With PBE, we obtain for tetragonal WPd$_{8}$ (I4/mmm, tetragonal) a V/N of 15.2 Å^3/atom.
With r2SCAN, we obtain for cubic NbRh$_{3}$Be (Pm$\bar{3}$m, cubic) a V/N of 13.7 Å^3/atom.
With r2SCAN, we obtain for tetragonal TiNbAl$_{6}$ (P4/mmm, tetragonal) a V/N of 15.7 Å^3/atom.
Calculations on orthorhombic V$_{2}$Be$_{3}$Si (Cmcm, orthorhombic) with r2SCAN yield a V/N of 10.2 Å^3/atom.
Calculations on orthorhombic CrSBr (Pmmn, orthorhombic) with r2SCAN yield a V/N of 23.5 Å^3/atom.
With r2SCAN, we obtain for monoclinic Zr$_{4}$PtSi$_{4}$ (C2/m, monoclinic) a V/N of 17.4 Å^3/atom.
Calculations on tetragonal BaV$_{2}$P$_{2}$ (I4/mmm, tetragonal) with PBEsol yield a V/N of 19.0 Å^3/atom.
Calculations on cubic K$_{2}$LiGaF$_{6}$ (Fm$\bar{3}$m, cubic) with HSE06 yield a V/N of 12.8 Å^3/atom.
With r2SCAN+rVV10, we obtain for rhombohedral Cs$_{2}$AcTe$_{2}$ (R$\bar{3}$m, rhombohedral) a V/N of 56.5 Å^3/atom.
Calculations on rhombohedral Lu$_{2}$O$_{3}$ (R$\bar{3}$, rhombohedral) with r2SCAN yield a V/N of 13.9 Å^3/atom. In the lab, Lu2O3 (I213) shows a volume of 13.94 Å³/atom (diffraction).
Calculations on TiRhSn (F-43m) with r2SCAN yield a V/N of 19.3 Å^3/atom.
Calculations on trigonal BiI$_{3}$ (P$\bar{3}$m1, trigonal) with PBE yield a V/N of 44.2 Å^3/atom. Experimentally, BiI3 (R-3) has a volume of 42.23 Å³/atom (diffraction).
With r2SCAN, we obtain for TlFeO2 (R-3m) a V/N of 13.4 Å^3/atom.
With r2SCAN+U+rVV10, we obtain for monoclinic PdCrCl$_{6}$ (P2/c, monoclinic) a V/N of 22.7 Å^3/atom.
Calculations on CsSnBr3 (Pbam) with r2SCAN+rVV10 yield a V/N of 38.6 Å^3/atom.
With r2SCAN, we obtain for trigonal Zr$_{3}$Ti$_{3}$P$_{2}$S$_{4}$ (P3m1, trigonal) a V/N of 16.8 Å^3/atom.
With r2SCAN, we obtain for cubic KAuF$_{4}$ (Pm$\bar{3}$m, cubic) a V/N of 23.4 Å^3/atom. When KAuF4 (I4/mcm) is measured, the volume is 17.01 Å³/atom (diffraction).
With r2SCAN, we obtain for ZrIrGa2 (Cmcm) a V/N of 16.6 Å^3/atom.
Calculations on LiY4Sn4 (P21/c) with PBE yield a V/N of 27.1 Å^3/atom.
With r2SCAN, we obtain for tetragonal La$_{2}$CdBi$_{4}$ (P$\bar{4}$m2, tetragonal) (NM calculation) a V/N of 32.8 Å^3/atom.
With r2SCAN, we obtain for monoclinic NaCa$_{3}$TiO$_{5}$ (C2/m, monoclinic) a V/N of 12.6 Å^3/atom.
Calculations on tetragonal Hg1 Rb2 Sn1 Te4 (I4̄2m) with PBE yield a V/N of 38.7 Å^3/atom. Measurements on it find a volume of 35.31 Å³/atom (100 K, diffraction).
With r2SCAN+D4, we obtain for triclinic NHCl$_{4}$ (P$\bar{1}$, triclinic) a V/N of 22.5 Å^3/atom.
With r2SCAN+rVV10, we obtain for orthorhombic Cs$_{2}$GeI$_{4}$ (Fmm2, orthorhombic) a V/N of 46.2 Å^3/atom.
With r2SCAN+rVV10, we obtain for orthorhombic RbAgHgTe$_{2}$ (Pnma, orthorhombic) a V/N of 31.4 Å^3/atom.
Calculations on orthorhombic SrScO(BO$_{3}$) (Pnma, orthorhombic) with r2SCAN yield a V/N of 12.5 Å^3/atom.
Calculations on rhombohedral Cs$_{2}$Sn$_{2}$O$_{3}$ (R$\bar{3}$m, rhombohedral) with r2SCAN+rVV10 yield a V/N of 25.4 Å^3/atom. In the lab, Cs2Sn2O3 (Pnma) shows a volume of 26.63 Å³/atom (diffraction).
With r2SCAN+U, we obtain for orthorhombic Ba$_{2}$FeO$_{4}$ (Cmce, orthorhombic) a V/N of 15.2 Å^3/atom.
With r2SCAN, we obtain for tavorite LiMn(PO$_{4}$)(OH) a V/N of 9.6 Å^3/atom.
Calculations on Sr2MnUO6 (Fm-3m) with r2SCAN+U yield a V/N of 14.5 Å^3/atom.
With PBE, we obtain for orthorhombic SiO$_{2}$ (Imm2, orthorhombic) a V/N of 23.0 Å^3/atom. In the lab, SiO2 (P3121) shows a volume of 12.58 Å³/atom (diffraction).
With PBE, we obtain for monoclinic Ca$_{2}$MnSbO$_{6}$ (P2$_{1}$/c, monoclinic) a V/N of 11.9 Å^3/atom.